Simulation summary

crystal & space group & system & theory & remark & result & expt. \\
\hline
sigma-Ta2Al & P42/mnm & - & B3LYP & - & a-axis lattice constant 9.989 Å; unit cell dimension c 5.228 Å & a = 9.828, c = 5.232 Å (Nb2Al type) \\
LiF & Fm-3m & on the r2SCAN structure & DFT-HSE06 & on the structure from r²SCAN, of the electrons alone, at long wavelengths & refractive index n 1.40; Δn 0.000 & refractive index 1.3915 (single crystal, at 589 nm, 293 K) \\
CsOs2O6 & Fd-3m & - & BEEF-vdW & - & E_form -1.22 eV atom⁻¹ & - \\
2H-MoSe2 & - & - & RPBE & it relaxed far from the starting structure & V/N 28.3 Å³/atom & - \\
Rb3Sb2Br9 & No. 164 & - & DFT-PBEsol & - & V/N 35.8 Å³/atom & volume 37.89 Å³/atom (diffraction) \\
geikielite (MgTiO3) & R-3 & - & MS2 & - & a-axis lattice constant 5.051 Å; unit cell dimension c 13.846 Å & a = 5.054, c = 13.905 Å (geikielite, powder, 298 K, after cooling from 890 C, X-ray diffraction) \\
D023 ZrAl3 & I4/mmm & - & HSEsol & - & a-axis lattice constant 3.980 Å; unit cell dimension c 17.122 Å & a = 4.011, c = 17.32 Å (ZrAl3 type (DO23)) \\
body-centered cubic Ag3PO4 & - & - & DFT-HSE06 & - & E_form -1.16 eV atom⁻¹ & formation enthalpy -1005 kJ/mol (298 K) \\
Ce2O3 & P-3m1 & on the r2SCAN+U structure & G₀W₀@r2SCAN+U & - & theoretical direct gap E_g^dir 1.99 eV & band gap 2.4 eV \\
rutile CoF2 & - & - & r2SCAN+U & - & V/N 11.7 Å³/atom & volume 11.68 Å³/atom (293 K, diffraction) \\
monoclinic As2Te3 & - & - & r2SCAN0 & - & V/N 31.0 Å³/atom & volume 28.47 Å³/atom (diffraction) \\
α-NiS & P63/mmc & - & DFT-PBE & - & E_form -0.28 eV atom⁻¹ & formation enthalpy -92.8 kJ/mol (NiAs type, 298 K) \\
Ta2Mn3O8 & No. 88 & structure from r2SCAN with a Hubbard U correction & DFT-HSE06 & - & theoretical direct gap E_g^dir 3.88 eV & - \\
monoclinic GaTe & C2/m & - & revPBE+D3 & the highest of several in any direction & ν_LO(Γ) 274 cm-1 & - \\
AgPdI3O9 & No. 2 & with r2SCAN cell and atomic positions & r2SCAN with independent particles and HSE06's gap, where absorption reaches 1 per μm & by direct transitions alone, 0.06 eV above the indirect gap & theoretical E_g^opt 3.37 eV & - \\
paraelectric SbSI & - & - & HSE06+D3 & - & high-frequency relative permittivity 9.67 & SbSI (phase not stated): electronic permittivity 10 (along c, 295 K) \\
NaCrSi2O6 & C2/c & - & DFT-r2SCAN & - & polycrystalline shear modulus G 80.3 GPa; effective isotropic Young modulus Y 201 GPa; ν_iso 0.249; C11 232 GPa; C12 93.6 GPa; C13 60.2 GPa & - \\
β-GaLiO2 & - & - & DFT-PBE & - & a-axis lattice constant 5.460 Å; length of lattice vector b 6.433 Å; unit cell dimension c 5.084 Å & a = 5.395, b = 6.367, c = 5.005 Å (diffraction, on the paper's own axes) \\
tetragonal Na3SbS4 & No. 114 & - & PET-OMat, harmonic, on a structure that the potential relaxed and DFT didn't & without LO-TO splitting & highest optical phonon frequency at Γ 380 cm-1 & - \\
orthorhombic CaSiN2 & - & - & LAK & - & a-axis lattice constant 5.146 Å; length of lattice vector b 10.237 Å; unit cell dimension c 14.794 Å & a = 5.123, b = 10.207, c = 14.823 Å (150 K, X-ray diffraction, on the paper's own axes) \\
CuFeSe2 & P-42m & - & PBE+D3 & D3 may have made this false & V/N 19.7 Å³/atom & CuFeSe2 (P-42c): volume 21.12 Å³/atom (diffraction) \\
PtS & P42/mmc & - & r2SCANh & - & a-axis lattice constant 3.493 Å; unit cell dimension c 6.088 Å & a = 3.469, c = 6.109 Å (tetragonal, B17) \\
HgBaSe2 & No. 26 & at the r2SCAN+rVV10 geometry & G₀W₀@r2SCAN & - & theoretical direct gap E_g^dir 1.91 eV & band gap 1.56 eV (optical diffuse reflectance spectroscopy) \\
AlB2-type YB2 & P6/mmm & - & BEEF-vdW & - & E_form -0.59 eV atom⁻¹ & - \\